Within MACE-MPA-0 (machine-learned potential), TlInTe5 (I-4) (I-4 order with 100% unlike pairs) is found to have a V/N of 36.1 Å³ per atom.
KAl$_{2}$Ga (F-43m) was studied in PBEsol, where its ΔH$_{f}$ equals 0.29 eV per atom.
Cd4Hg2S5Te (P3m1) was studied in PBE, where its V/N equals 27.8 Å³ per atom.
Within PBE, NbPtSSe$_{3}$ (P3m1) is found to have an electronic density of states near the Fermi level (within about 0.2 eV) of 0.479 states/eV per atom.
Within SevenNet-0 (machine-learned potential), TiGeO$_{4}$ (P-4m2) (at 8 GPa) is found to have a V/N of 9.7 Å³ per atom.
Within PBE, HfSiO4 (P-3m1) is found to have a ρ of 3.284 g/cm³, a mean nearest-neighbour distance of 1.751 angstrom, a unit cell dimension a of 5.560 angstrom, a c of 10.22 angstrom and a ⟨d⟩ from the Hf site to its 4 NNs of 1.921 angstrom. When HfSiO4 (hafnon (zircon type), I41/amd) is measured, the density is 6.97 g/cm³.
defect chalcopyrite CdGa2Se4 (I-4) (-1.5% biaxial strain in the (001) plane) was studied in revTPSS, where its direction-averaged hole mass m$_{h}$ (harmonic mean) equals 0.312 m_e.
Mg$_{2}$C$_{2}$O$_{3}$Se$_{3}$ (C2) was studied in SevenNet-l3i5 (machine-learned potential), where its softest optical mode frequency at q = 0 (negative if unstable) equals 43.63 cm⁻¹.
Within PET-OMat-S (machine-learned potential), WCo$_{7}$ (Pmm2) (+1% biaxial strain in the (100) plane) is found to have a strain energy E$_{s}$ of 2.368 meV per atom and a mean in-plane normal stress in the tension-positive convention of 3.323 GPa.
MnFeAs (P4/nmm) was studied in r2SCAN (remark: doubtful: it includes the strain energy of another functional's geometry), where its ΔH$_{f}$ equals -0.14 eV per atom.
Within PBEsol, SiO2 (P6222) is found to have a calculated direct band gap of 5.718 eV. When SiO2 (P42/mnm) is measured, the optical gap is 8.75 eV (single crystal, 290 K, optical absorption threshold).
Co$_{2}$AgCu (Cm) was studied in BLYP, where its magnetization M equals 0.77 μ_B/atom.
Ni$_{4}$HfZrSi$_{4}$ (Cmmm) (+0.5% uniaxial strain along [010]) was studied in PBEsol, where its electronic density of states near the Fermi level (within about 0.2 eV) equals 0.545 states/eV per atom, its strain energy E$_{s}$ equals 0.191 meV per atom and its σ (uniaxial, tension positive) equals 0.901 GPa.
Mg$_{3}$CuO$_{4}$ (Pm-3m) was studied in SevenNet-0 (machine-learned potential), where its V/N equals 9.6 Å³ per atom.
Within LDA, Li$_{2}$PdAg (Fm-3m) (remark: without LO-TO splitting) is found to have a top zone-centre optical mode of 440 cm⁻¹.
Within MACE-MPA-0 (machine-learned potential), hexagonal lanthanum sesquioxide (+3% uniaxial strain along [11-20]) is found to have a strain energy E$_{s}$ of 2.413 meV per atom and a σ (uniaxial, tension positive) of 1.609 GPa.
B2 ZnPd (Pm-3m) was studied in PBEsol, where its ΔH$_{f}$ equals -0.57 eV per atom.
Within WC, Ru$_{2}$GeSi (Pmc2$_{1}$) (on the lattice of Ni2GeSi) is found to have an electronic density of states near the Fermi level (within about 0.2 eV) of 0.715 states/eV per atom.
Zr$_{2}$PbSiO$_{8}$ (I-4m2) was studied in r2SCAN, where its calculated direct band gap equals 2.711 eV.
Within CHGNet 0.3.0 (machine-learned potential), TaWTiN3 (Cm) (+1% uniaxial strain along [010], other dimensions held) is found to have a strain energy E$_{s}$ of 1.148 meV per atom and a σ (uniaxial, tension positive) of 3.394 GPa.
strontium tin oxide (P4/mbm) was studied in PBE+D3(BJ) (remark: doubtful: it includes the strain energy of another functional's geometry), where its ΔH$_{f}$ equals -2.22 eV per atom.
zinc-blende cadmium monosulfide was studied in PBE, where its elastic stiffness c44 equals 26.12 GPa.
Within PBE, HfZr$_{2}$TiO$_{8}$ (P-42m) (+0.75% biaxial strain in the (001) plane) is found to have a strain energy E$_{s}$ of 1.345 meV per atom and a mean in-plane normal stress in the tension-positive convention of 2.774 GPa.
Within PET-OMAD-S (machine-learned potential), Y$_{2}$Ru$_{2}$GeSi (Pmn2$_{1}$) is found to have a V/N of 17.8 Å³ per atom.